Crystal & Symmetry & Case & observed & Method & Remark & Result \\
\hline
Ge$_{2}$Pb$_{2}$S$_{3}$Se & R$\bar{3}$m, no. 166 & - & - & HISS+SOC & - & calculated E$_{gap}$ 0.3 eV \\
Heusler Co$_{2}$GaMn & Fm$\bar{3}$m, no. 225 & - & ordered moment 3 μB (L21, for Mn) & LDA & - & density of states within about 0.2 eV of the Fermi energy 0.589 states/eV per atom; mean carrier speed at the Fermi energy 1.885 10⁵ m/s; degree of spin polarisation around E$_{F}$ 78.67 %; largest local magnetic moment (spin contribution) 2.563 μ_B \\
AlCdPSe & R3m, no. 160 & - & - & LAK & - & calculated smallest direct gap 2.415 eV \\
Sc2Te3 & R-3c & - & - & HSE & doubtful: it includes the strain energy of another functional's geometry & ΔE$_{f}$ -1.4 eV per atom \\
HgPb$_{2}$S$_{2}$Se & P1, no. 1 & - & - & r²SCAN & - & lattice parameter along the a axis 4.285 Å; b-axis length 4.498 Å; lattice parameter c 9.075 Å; density 7.636 g/cm3; mean nearest-neighbour distance 2.664 Å; mean nearest-neighbour (NN) distance of mercury for a coordination number of 4 2.645 Å \\
Cu$_{6}$SbSn & Fm$\bar{3}$m, no. 225 & - & - & HSE & - & calculated E$_{gap}$ 0.0 eV \\
BaCaHf$_{2}$O$_{6}$ & Imm2, no. 44 & - & - & HSE & - & CBM effective mass 0.76 mₑ \\
Ag$_{3}$InSb$_{2}$ & I4/mmm, no. 139 & - & - & GGA-PBEsol & without LO-TO splitting & maximum zone-center phonon frequency (no LO-TO splitting) 176 cm-1 \\
HfIrRuY & I4/mmm, no. 139 & - & - & WC & - & density of states within about 0.4 eV of the Fermi energy 0.417 states/eV per atom \\
AlPt$_{2}$Sr$_{2}$ & Immm, no. 71 & - & - & r²SCAN & - & EPC constant λ 0.287; 300 K electron mean free path 12.79 nm \\
Al$_{3}$AsInP$_{3}$ & Pm, no. 6 & - & - & r²SCAN & without LO-TO splitting & maximum zone-center phonon frequency (no LO-TO splitting) 439 cm-1 \\
AuH$_{5}$Rb$_{2}$ & I4mm, no. 107 & (001) in-plane biaxial strain of +3.6%, no out-of-plane cell relaxation & - & PET-MAD-S 1.6+D3(BJ) (machine-learned potential) & - & total energy per atom referenced to zero strain 4.337 meV/atom; mean in-plane normal stress in the tension-positive convention 1.008 GPa \\
CuRuTi$_{2}$ & Fm$\bar{3}$m, no. 225 & - & - & GGA-PBEsol & - & ΔE$_{f}$ -0.4 eV per atom \\
CsBaSrO6I & R3 & - & - & HSE & - & calculated E$_{gap}$ 4.2 eV \\
MgO & P3m1, no. 156 & - & MgO (Fm-3m): volume 9.34 Å³/atom (300 K, diffraction) & BEEF-vdW & - & V/N 12 Å³ per atom \\
CaAl2GaSi & I4mm & - & - & GGA-PBEsol & - & ΔE$_{f}$ -0.3 eV per atom \\